Computed values

Q: What does PET-OMAD-S (machine-learned potential) give for MgGeN2 (R3m)?
A: The polycrystalline shear modulus in the Voigt-Reuss-Hill approximation is 66.11 GPa, the Young's modulus (Voigt–Reuss–Hill average) is 170.8 GPa, the elastic constant C11 is 249.5 GPa, the elastic constant C12 is 97.88 GPa, the elastic constant C13 is 61.03 GPa and the elastic constant C33 is 293.2 GPa.

Task: estimate the HSE06@PBE result for Mg₄AlNbO₈ (I4̄, No. 82) (strained +2.25% in shear between [001] and [100]).
Answer: calculated minimum direct energy gap 5.157 eV

Task: estimate the DFT (LDA) result for InB₃Al₂N₆ (P3m1, No. 156) (remark: doubtful: it includes the strain energy of another functional's geometry).
Answer: E_f -0.88 eV/atom

Q: What does DFT-PBEsol give for RuV₂WO₁₀ (Pmn2₁, No. 31) (remark: doubtful: it includes the strain energy of another functional's geometry)?
A: The E_f is -1.88 eV/atom.

Task: estimate the DFT-PBEsol result for Ir₂Cu (I4/mcm, No. 140) (+1% equibiaxial strain in (001)).
Answer: density of electronic states g(E) within roughly 0.2 eV on either side of the Fermi level 1.331 states/eV per atom, strain energy per atom 2.439 meV atom⁻¹ and mean in-plane normal stress in the tension-positive convention 3.611 GPa

Q: What does MACE-MPA-0+D3(BJ) (machine-learned potential) give for ZrSiS (P4/nmm, No. 129) (-1.2% equibiaxial strain in (001))?
A: The average volume per atom is 16.0 A^3/atom.
When unstrained ZrSiS (P4/nmm) is measured, the volume is 16.95 Å³/atom (diffraction).

Q: What does PBEsol+D3(BJ) give for fcc Sn (remark: doubtful: it includes the strain energy of another functional's geometry)?
A: The E − E(diamond structure) is -82.47 meV atom⁻¹.

Task: estimate the r2SCAN+rVV10 result for HfFe₆Ge₆ (P6/mmm, No. 191) ((0001)-layered antiferromagnetic order).
Answer: density of electronic states g(E) within roughly 0.4 eV on either side of the Fermi level 0.386 states/eV per atom and maximum atom-resolved spin moment 2.411 μ_B
In experiments on HfFe6Ge6 (P6/mmm), the ordered moment is 1.9 μB (for Fe, powder neutron diffraction at low temperature).

Q: What does DFT-PBEsol give for Ni3Fe (R-3m) (-2% uniaxial strain along [11-20])?
A: The density of electronic states g(E) within roughly 0.2 eV on either side of the Fermi level is 1.225 states/eV per atom, the mean Fermi speed is 2.698 10⁵ m/s, the spin polarization near the Fermi level is -61.00 %, the maximum atom-resolved spin moment is 2.331 μ_B, the strain energy per atom is 3.829 meV atom⁻¹ and the σ (uniaxial, tension positive) is -5.886 GPa.
As measured, unstrained Ni3Fe (phase not stated) has an ordered moment of 2.97 μB (for Fe, ordered alloy, order about 0.9 assumed, neutron diffraction).

Q: What does DFT-PBEsol give for Cr₂Ni₃Zn (P4/mmm, No. 123)?
A: The calculated bandgap energy is 0.00 eV.

Q: What does PET-OMat-S (machine-learned potential) give for Li₂Cd₄PtNi (R3̄m, No. 166)?
A: The E_f is -0.29 eV/atom.

Q: What does vdW-DF-C09 give for α-LiAlO₂ (under uniaxial strain of +2.4% in the [11̄00] direction, other dimensions fixed) (remark: without LO-TO splitting)?
A: The highest Γ-point phonon frequency is 709 cm-1.

Q: What does DFT-PBEsol give for CoNiSi₂ (P2₁, No. 4) (uniaxial strain ε = -1.2% along [100])?
A: The maximum first-shell bond length around nickel is 2.741 Å and the average strain perpendicular to the loading direction is 0.393 %.

Q: What does PBE+D3(BJ) give for TlGaSeTe (P6̄m2, No. 187) (+3% biaxial (0001) strain at constant perpendicular cell length)?
A: The mean NN distance is 2.681 Å, the shortest Tl–X distance (X in the first shell) is 2.759 Å and the maximum first-shell bond length around thallium is 2.887 Å.

Q: What does revPBE give for TaNb₂CN₂ (Immm, No. 71) (+3% equibiaxial strain in (001))?
A: The density of electronic states g(E) within roughly 0.2 eV on either side of the Fermi level is 0.467 states/eV per atom.

Task: estimate the DFT (LDA) result for VTiCN (P4/mmm, No. 123).
Answer: average volume per atom 8.9 A^3/atom

Q: What does PBE+U give for Cd₂Fe₂OF₆ (Fd3̄m, No. 227)?
A: The maximum atom-resolved spin moment is 3.780 μ_B.

Task: estimate the DFT-PBEsol result for PtPdGeSi (Pm, No. 6) (+1% equibiaxial strain in (010)).
Answer: unit cell dimension a 5.732 Å, lattice constant b 3.520 Å, unit-cell parameter c 6.131 Å, mass density 10.80 g/cc, mean NN distance 2.465 Å and shortest Pd–X distance (X in the first shell) 2.445 Å

Q: What does DFT-PBEsol give for PbCdTe₂ (P3m1, No. 156)?
A: The electron effective mass m* is 0.30 m_e.

Task: estimate the PET-OMat-S (machine-learned potential) result for TbN (Fm3̄m, No. 225).
Answer: average volume per atom 15.1 A^3/atom
When it is measured, the volume is 15.01 Å³/atom (diffraction).

Q: What does DFT-PBE give for NiZn3 (Pm-3m) (on the lattice of NiPt3)?
A: The density of electronic states g(E) within roughly 0.2 eV on either side of the Fermi level is 0.387 states/eV per atom, the mean Fermi speed is 8.795 10⁵ m/s and the maximum atom-resolved spin moment is 0.000 μ_B.

Task: estimate the LAK result for BaSrZrNbO₆ (F4̄3m, No. 216).
Answer: average volume per atom 14.5 A^3/atom

Q: What does DFT-PBEsol give for InGaAl₄N₆ (Cm, No. 8)?
A: The E_f is -1.08 eV/atom.

Task: estimate the PET-MAD-S 1.6 (machine-learned potential) result for zinc-blende SiGe (+2.4% equibiaxial strain in (110)).
Answer: frequency of the lowest Γ-point optical mode (negative values denote imaginary frequencies) 388.6 cm-1